DFT results

Compound  Space group  System  Functional  Remark  Result  experiment
BaLaCuSe$_4$  No. 107  -  r²SCAN  -  V/N 25.5 Å^3/atom  -
BaPtAl$_3$  No. 107  -  GGA-PBEsol  -  single-crystal elastic constant C33 124.1 GPa; single-crystal elastic constant C44 42.56 GPa; ν$_H$ 0.299; longitudinal wave speed c$_L$ in a polycrystal 4.368 km/s; shear sound speed (polycrystalline) 2.338 km/s; Debye temperature from elastic wave velocities 278.9 K  -
MnC2N2SeS  Cm  -  G0W0+BSE  not the ground state  binding energy E$_b$ of the lowest-energy direct exciton 0.744 eV; E$_{opt}$ (first bright exciton) 4.886 eV; refractive index at λ = 589 nm from the Bethe–Salpeter equation 1.980  -
GaN (gallium nitride)  -  -  DFT-LDA  -  theoretical E$_g$ 1.97 eV  band gap = 3.5 eV (wurtzite)
Sr$_2$H$_2$BrI  No. 99  -  GGA-PBEsol  -  V/N 23.0 Å^3/atom  -
Au$_2$In$_2$PdSb  No. 160  -  BEEF-vdW  -  theoretical E$_g$ 0.00 eV  -
VPtAl$_2$  No. 123  -  SCAN  -  ΔE$_f$ -0.81 eV atom⁻¹  -
CaLaAsTe  No. 160  at the lattice parameters of CaLaAsSe  r2SCAN+D3(BJ)  -  theoretical minimum direct band gap 1.441 eV  -